Calculated properties

We ran vdW-DF2 on an isolated sheet of 1T-hafnium disulfide (5 ML) and found that its CBM depth below vacuum is 5.40 eV.
When the Ru-Pt compound Ru$_{5}$Pt (Pmmn, #59) is calculated with r2SCAN, the N(E) within ~0.4 eV of E$_{F}$ is 0.922 states/eV per atom.
We ran PBE on a (110) slab of Mn-Au-Al compound Mn$_{2}$AuAl (Pmmm, #47) (9.0 Å slab) and found that its magnetization M is 1.68 μ_B/atom.
We ran PBE on substitutional Pb on the Ga site in GaP (gallium phosphide) (P3m1, #156) (1 out of 18) and found that its ΔE$_{sub}$ is 2.23 eV.
We ran r2SCAN+rVV10 on a neutral Ga vacancy in GaAl2BN4 (Pm) (32-atom cell, from the pure elements) and found that its E$_{form}$ is 6.55 eV.
We ran r2SCAN+D3(BJ)-ATM on substitutional Ta on the Nb site in lutetium niobium selenide LuNbSe$_{4}$ (P$\bar{6}$m2, #187) (-1% (0001) epitaxial strain, dopant fraction 1/4) (remark: doubtful) and found that its N(E) within ~0.4 eV of E$_{F}$ is 0.703 states/eV per atom.
In experiments on K (bcc, Im-3m), the mean surface energy is 0.149 J/m². When a (111) slab of body-centered cubic potassium (12.0 Å slab) is calculated with PBE (remark: doubtful: it includes the strain energy of another functional's geometry), the surface formation energy is 0.13 J m⁻².
When a (001) slab of NaSbO$_{2}$ (sodium antimonite) (C2/c, #15) (10.9 Å slab) is calculated with LDA, the computed band gap is 1.68 eV.
When a film with its surfaces parallel to the (110) planes of HgTe (mercury telluride) (about 12 Å thick, with sulfur in place of the outermost tellurium) is calculated with PBEsol, the CBM depth below vacuum is 5.13 eV.
When a (110) slab of HInO$_{2}$ (Pmn2$_{1}$, #31) (13.6 Å slab) is calculated with PBE, the IP is 6.56 eV.
We ran PBEsol on a (010) slab of ordered W$_{0.6}$Mo$_{0.4}$ (Fmmm, #69) (6.7 Å slab) and found that its vacuum work function is 4.90 eV.
We ran LDA on the (0001) surface of La3Sc (P63/mmc) (8.5 Å film) and found that its N(E) within ~0.2 eV of E$_{F}$ is 2.068 states/eV per atom.
Measurements on GaTe0.5Se0.5 (alloy, monoclinic, C2/m) find a band gap of 1.8 eV (nanostructure, photoluminescence). We ran PBE+D3(BJ) on ordered GaTe$_{0.5}$Se$_{0.5}$ (P3m1, #156) and found that its computed direct gap E$_{g}$,dir is 0.331 eV.
When a neutral Sc monovacancy (site 2 of 3) in scandium indium nitride Sc$_{5}$In$_{2}$N$_{7}$ (C2/m, #12) (42-atom supercell) is calculated with PBE0 (remark: doubtful), the total spin magnetic moment of the cell is 1 Bohr magnetons.
In experiments on bulk Al2O3 (θ, C2/m), the band gap is 7.4 eV. We ran PBE on a (100) slab of theta-aluminum oxide (17.4 Å slab) and found that its computed band gap is 4.25 eV.
Measurements on CdTe (F-43m) find a volume of 34.01 Å³/atom (diffraction). We ran PW91 on CdTe (cadmium telluride) and found that its mean atomic volume is 35.7 Å³ per atom.